{"compound": "KFeSSe", "space_group": "Cc", "method": "PBE", "remark": "not the ground state", "density of states within about 0.2 eV of the Fermi level [states/eV per atom]": 0.502, "spin polarisation near the Fermi level [%]": 47.23, "largest spin moment on one atom [μB]": 2.202}
{"compound": "La4LuSc3O12", "space_group": "P-1, no. 2", "system": "under +4.5% shear between [010] and [100]", "method": "PBE", "mean electron effective mass [m_e]": 1.40}
{"compound": "MgZn4O5", "space_group": "I-4m2", "system": "at 7.5 GPa", "method": "PBEsol", "hole mass (harmonic mean over directions) [m_e]": 0.677}
{"compound": "CuIn2GeO6", "space_group": "P-6m2, no. 187", "method": "PBEsol", "formation energy [eV/atom]": -1.34}
{"compound": "thulium arsenide", "space_group": "Fm-3m, no. 225", "system": "in the TmSb lattice", "method": "PBEsol", "remark": "without LO-TO splitting", "highest zone-center phonon frequency [cm-1]": 113}
{"compound": "Mg5ZnSe6", "space_group": "R3", "method": "PBEsol", "computed smallest direct gap [eV]": 2.148}
{"compound": "In3PSb2", "space_group": "I4/mmm, no. 139", "system": "+1.6% uniaxial deformation along [100]", "method": "SevenNet-0 (machine-learned potential)", "volume [Å³/atom]": 26.7}
{"compound": "1T-niobium diselenide", "system": "-2% isotropic strain within the (0001) plane", "method": "GFN1-xTB (tight binding)", "volume [Å³/atom]": 16.8, "experiment": "unstrained NbSe2 (P-6m2): volume = 22.24 Å³/atom (diffraction)"}
{"compound": "SnMgS2", "space_group": "P4/mmm", "method": "LDA", "volume [Å³/atom]": 20.8}
{"compound": "MgScAlO4", "space_group": "R3m, no. 160", "system": "+0.5% isotropic strain within the (0001) plane", "method": "rigid-ion Morse (force field)", "energy relative to the unstrained cell [meV/atom]": 0.479, "mean in-plane stress, positive in tension [GPa]": 1.422}
{"compound": "In4Al2P3Sb3", "space_group": "P3m1", "method": "LAK", "computed smallest direct gap [eV]": 0.219}
{"compound": "ScGe2SbS5", "space_group": "P3m1, no. 156", "method": "GLLB-SC", "mean electron effective mass [m_e]": 0.75}